Computed values

gadolinium oxyselenide (P-3m1, No. 164) was studied in HSE03, where its max. atomic spin moment m_s equals 6.849 μ_B. AlGa3Sb4 (P-43m) (-1.2% uniaxial strain along [111]) was studied in DFT (PBE), where its strain energy per atom equals 1.183 meV/atom and its uniaxial stress σ (positive in tension) equals -1.016 GPa. SnSi4C2Ge3 (Cm) (-2% biaxial strain in the (001) plane) was studied in MACE-MPA-0 (machine-learned potential), where its V/N equals 17.4 Å3/atom. Within MACE-MPA-0 (machine-learned potential), Cs2BrI (P4/mmm, No. 123) is found to have a bulk modulus B_0 of 11 GPa. Within rigid-ion Morse (force field), Si2GeO6 (C222, No. 21) (-1% biaxial strain in the (100) plane) is found to have a V/N of 14.7 Å3/atom. Within SevenNet-l3i5 (machine-learned potential), Pb2HfTiO6 (Fm-3m, No. 225) is found to have an isotropic shear modulus μ (Hill approximation) of 58.46 GPa, a Young's modulus (Voigt–Reuss–Hill average) of 157.1 GPa, a single-crystal elastic constant C11 of 291.6 GPa, a single-crystal elastic constant C12 of 105.9 GPa and a single-crystal elastic constant C44 of 42.51 GPa. Within DFT (PBEsol), sodium lanthanum titanate (P4/mmm, No. 123) (+0.8% uniaxial strain along [110]) is found to have a length of lattice vector a of 3.862 Å, a lattice parameter c of 7.776 Å, a ρ of 5.063 g/cm3, an average nearest-neighbor distance of 2.077 Å, a shortest center-to-vertex distance in the Na coordination polyhedron of 2.717 Å and a longest Na bond length in the first coordination shell of 2.841 Å. Within MACE-MPA-0+D3(BJ) (machine-learned potential), YScGaN3 (Imm2) (-3% biaxial strain in the (001) plane) is found to have a V/N of 11.3 Å3/atom. A 2D sheet of Ba5SnO6 was studied in DFT (PBE), where its conduction-band effective mass equals 1.06 mₑ. MnZnSe2 (C2/m, No. 12) was studied in DFT (LDA), where its max. atomic spin moment m_s equals 4.450 μ_B. Pb6S3SeTe2 (C2/m, No. 12) (-1% biaxial strain in the (100) plane) was studied in DFT (LDA), where its strain energy per atom equals 1.947 meV/atom and its average of the two in-plane principal stresses (tension taken as positive) equals -1.167 GPa. In3GaP4 (Amm2) (+2.25% shear strain between [100] and [010]) was studied in HSE06@PBE, where its calculated bandgap energy equals 1.30 eV. In the lab, In0.75Ga0.25P (P63mc) shows a band gap of 1.6 eV (nanostructure, 10 K, photoluminescence assigned to band-to-band emission). Within DFT (PBEsol), Sn2Si3Ge5 (I-4m2) (-2.4% biaxial strain in the (001) plane) is found to have a strain perpendicular to the (001) plane of 1.931 %. Within r²SCAN+rVV10, InGa3S4 (P3m1) (-1% biaxial strain in the (0001) plane) is found to have a V/N of 22.4 Å3/atom. Bi4Se3Te3 (Pm, No. 6) was studied in PBE+D3(BJ), where its calculated bandgap energy equals 0.65 eV. Within DFT (PBE), WMoO6 (Fm-3m, No. 225) is found to have a calculated bandgap energy of 0.23 eV. LaBiAl2O6 (P42/mcm, No. 132) was studied in DFT (r2SCAN), where its conduction-band effective mass equals 0.49 mₑ. NbTi5O12 (C2/m) was studied in DFT (PBEsol), where its V/N equals 10.6 Å3/atom. Within PW91, B1 zinc(II) oxide (-1% biaxial strain in the (111) plane) is found to have a calculated smallest direct gap of 2.002 eV. As measured, unstrained ZnO (wurtzite, P63mc) has a band gap of 3.2 eV. Within SevenNet-0 (machine-learned potential), Sc2AgGeN4 (P-6m2, No. 187) is found to have a single-crystal elastic constant C44 of 51.94 GPa. Within DFT (PBE), Li2MgSb (P4/mmm, No. 123) (on the lattice of Li2MgBi) is found to have an average nearest-neighbor distance of 3.108 Å and a Sb-site bond length averaged over the 12 nearest neighbours of 3.108 Å. TaVO5 (C2/m, No. 12) (+2% biaxial strain in the (001) plane, other dimensions held) was studied in DFT (PBE), where its strain energy per atom equals 9.783 meV/atom and its average of the two in-plane principal stresses (tension taken as positive) equals 4.895 GPa. Within hybrid DFT (HSE06), Y3Sc2InSb6 (P3m1) is found to have a calculated bandgap energy of 0.00 eV. B5N2P3 (Imm2, No. 44) (+3% biaxial strain in the (010) plane) was studied in GFN1-xTB (tight binding), where its V/N equals 9.8 Å3/atom.